DFT results

Within GW (G₀W₀@PBE), CsKCdSe2 (P-4m2) is found to have a calculated Eg^dir of 2.302 eV.

ordered Mg0.125Cd0.375Zn0.5O (P3m1) (ε_biax = -1% in the (0001) plane) was studied in GGA-PBEsol, where its calculated Eg^dir equals 0.299 eV.

BaCl2 (P-62m) was studied in HSE06@PBE, where its calculated Eg^dir equals 5.890 eV.

ZrGe3O8 (C222) was studied in GGA-PBE, where its calculated Eg^dir equals 2.612 eV.

Sr3HfTiO7 (I4mm) was studied in PBE0, where its calculated Eg^dir equals 4.328 eV.

Within GGA-PBEsol, ordered InP0.75As0.25 (Cm) is found to have a calculated Eg^dir of 0.344 eV.

open-framework Si (Si24) (Cmcm) (+1.5% biaxial strain in the (100) plane) was studied in GGA-PBE, where its calculated Eg^dir equals 0.649 eV. When unstrained Si (Cmcm) is measured, the smallest direct gap is 1.39 eV (powder, optical absorption edge).

Within HSE06@PBE, Hf3ZrO8 (P1) (-0.75% biaxial strain in the (001) plane) is found to have a calculated Eg^dir of 6.380 eV.

Cs3AlO3 (P21/c) (sheared by +1.5% between the [100] and [010] axes) was studied in GGA-PBEsol, where its calculated Eg^dir equals 2.514 eV.

Within r²SCAN, SnZrGe2Si2N8 (Pm) (ε_biax = +3% in the (010) plane) is found to have a calculated Eg^dir of 1.741 eV.

Within PBEsol+D3(BJ), antifluorite Li2Te (Fm-3m) (+2.25% uniaxial strain along [001], other dimensions held) is found to have a calculated Eg^dir of 3.284 eV.

CuAlHfTiO6 (R3) was studied in PBE0, where its calculated Eg^dir equals 3.149 eV.